Calculations on TiPS (P4/nmm) (at the lattice parameters of ZrPS) with HISS yield a density of states within about 0.2 eV of the Fermi energy of 0.252 states/eV per atom.

Calculations on Ag2ZnGeTe4 (I-42m) with PBEsol yield a density of states within about 0.2 eV of the Fermi energy of 0.133 states/eV per atom, a G_H of 15.52 GPa, an aggregate Young's modulus Y (VRH) of 42.11 GPa, a C11 of 60.72 GPa, a C12 of 40.88 GPa and a C13 of 43.23 GPa.

With PBEsol, we obtain for CaLa2CuAl3Ge2 (Amm2) a density of states within about 0.2 eV of the Fermi energy of 0.451 states/eV per atom, a G_H of 43.67 GPa, an aggregate Young's modulus Y (VRH) of 108.8 GPa, a Poisson's ratio (Voigt–Reuss–Hill average) of 0.246, a polycrystalline longitudinal sound velocity of 4.958 km s⁻¹ and a v_t (polycrystal) of 2.878 km s⁻¹.

Calculations on HfGe (Fm-3m) with AM05 yield a density of states within about 0.2 eV of the Fermi energy of 0.268 states/eV per atom and an avg. Fermi velocity v_F of 4.902 10⁵ m/s.

Calculations on Ti2Zn2NiCuAl2 (P-4m2) with PBEsol yield a density of states within about 0.2 eV of the Fermi energy of 0.501 states/eV per atom, a G_H of 54.51 GPa, an aggregate Young's modulus Y (VRH) of 144.7 GPa, a C11 of 239.7 GPa, a C12 of 55.73 GPa and a C13 of 122.8 GPa.

With rVV10, we obtain for ordered Si0.5Ge0.3Sn0.2 (R3m) (at a pressure of 1 GPa) a density of states within about 0.2 eV of the Fermi energy of 0.083 states/eV per atom.

With r2SCAN, we obtain for Al4BNSb4 (R3m) a density of states within about 0.2 eV of the Fermi energy of 0.106 states/eV per atom.

With PBEsol+D3(BJ), we obtain for In3S (R-3m) a density of states within about 0.2 eV of the Fermi energy of 0.350 states/eV per atom and an avg. Fermi velocity v_F of 8.990 10⁵ m/s.

Calculations on VNi (P4/mmm) with r2SCAN+SOC yield a density of states within about 0.2 eV of the Fermi energy of 0.862 states/eV per atom.

With TM, we obtain for Ru3ZnAl4 (Pmmm) a density of states within about 0.2 eV of the Fermi energy of 0.327 states/eV per atom.

With r2SCAN+rVV10, we obtain for Sc4AsSe3 (Cmmm) (+1% biaxial strain in the (001) plane) a density of states within about 0.2 eV of the Fermi energy of 0.474 states/eV per atom, a strain energy of 2.038 meV atom⁻¹ and a mean in-plane normal stress in the tension-positive convention of 1.610 GPa.

Calculations on HfMoV4 (F-43m) with PBEsol yield a density of states within about 0.2 eV of the Fermi energy of 1.562 states/eV per atom, a G_H of 29.78 GPa, an aggregate Young's modulus Y (VRH) of 84.97 GPa, a C11 of 227.0 GPa, a C12 of 177.1 GPa and a C44 of 33.51 GPa.

With PBEsol, we obtain for RhZn2Al (I-4m2) a density of states within about 0.2 eV of the Fermi energy of 0.331 states/eV per atom, an avg. Fermi velocity v_F of 5.929 10⁵ m/s, a G_H of 67.13 GPa, an aggregate Young's modulus Y (VRH) of 175.9 GPa, a C11 of 207.2 GPa and a C12 of 158.7 GPa.

With PBEsol, we obtain for In4NP3 (R3m) (+1% biaxial strain in the (0001) plane) (remark: doubtful: the average over energy may be far from the value at the Fermi level itself, and can even change the other way) a density of states within about 0.2 eV of the Fermi energy of 0.060 states/eV per atom.

Calculations on CsCl-type VRu (under uniaxial strain of +3% in the [111] direction) with LAK yield a density of states within about 0.2 eV of the Fermi energy of 1.583 states/eV per atom, an avg. Fermi velocity v_F of 3.030 10⁵ m/s, a strain energy of 9.078 meV atom⁻¹ and a σ_uniaxial (tensile > 0) of 7.267 GPa.

With r2SCAN-L, we obtain for TiZr4Zn3 (P4/mmm) (remark: doubtful: it relaxed to a cell whose proportions differ from the given one's by over 8%) a density of states within about 0.2 eV of the Fermi energy of 0.843 states/eV per atom.

Calculations on CuFeSb (P4/nmm) with r2SCAN+rVV10 yield a density of states within about 0.2 eV of the Fermi energy of 0.372 states/eV per atom, a spin polarization near the Fermi level of -21.75 % and a maximum spin magnetic moment on a single atom of 2.804 μB. When CuFeSb (P4/nmm) is measured, the ordered moment is 1.5 μB (for Fe, neutron powder diffraction).

Calculations on AuAs (I4/mmm) with HSEsol yield a density of states within about 0.2 eV of the Fermi energy of 0.282 states/eV per atom and an avg. Fermi velocity v_F of 12.51 10⁵ m/s.

Calculations on TaTi2C (P63/mmc) (on the lattice of TaMo2C) with r2SCAN yield a density of states within about 0.2 eV of the Fermi energy of 0.806 states/eV per atom.

With HSE06, we obtain for NbTiZnIn (P4mm) (at the lattice parameters of HfTiZnIn) a density of states within about 0.2 eV of the Fermi energy of 0.500 states/eV per atom and an avg. Fermi velocity v_F of 4.010 10⁵ m/s.

With LDA (VWN)+SOC, we obtain for BaMg4Pb2Si (P4/mmm) a density of states within about 0.2 eV of the Fermi energy of 0.348 states/eV per atom.

Calculations on Ti3O (R-3c) with optB88-vdW yield a density of states within about 0.2 eV of the Fermi energy of 0.598 states/eV per atom.

Calculations on Sc3As2S (Immm) (at 10 GPa) with r2SCAN+D3(BJ) yield a density of states within about 0.2 eV of the Fermi energy of 0.256 states/eV per atom.

With MS-PBEl, we obtain for TiTaRe2Mo4 (R-3m) a density of states within about 0.2 eV of the Fermi energy of 0.417 states/eV per atom.

With PBEsol, we obtain for Ti4GeC2S (P-6m2) (at the lattice parameters of Hf4GeC2S) a density of states within about 0.2 eV of the Fermi energy of 0.501 states/eV per atom.

Calculations on Mg6IrRh2 (P-3m1) with r2SCAN yield a density of states within about 0.2 eV of the Fermi energy of 0.307 states/eV per atom.

Calculations on ZrNbAl4 (F-43m) (-0.5% biaxial strain in the (001) plane) with MS0 yield a density of states within about 0.2 eV of the Fermi energy of 0.356 states/eV per atom, a strain energy of 0.839 meV atom⁻¹ and a mean in-plane normal stress in the tension-positive convention of -1.513 GPa.

Calculations on CoAl4 (I4/m) with r2SCAN yield a density of states within about 0.2 eV of the Fermi energy of 0.421 states/eV per atom.

Calculations on NiBi2 (C2/m) (at a pressure of 1 GPa) with WC yield a density of states within about 0.2 eV of the Fermi energy of 0.452 states/eV per atom.

Calculations on BaSc2AgZn (I4mm) with AM05 yield a density of states within about 0.2 eV of the Fermi energy of 1.209 states/eV per atom.

Calculations on AlW4 (I4/m) with PBEsol yield a density of states within about 0.2 eV of the Fermi energy of 0.485 states/eV per atom.

With r2SCAN+SOC, we obtain for TaWGe (P4/nmm) (at the lattice parameters of TaVGe) a density of states within about 0.2 eV of the Fermi energy of 0.488 states/eV per atom.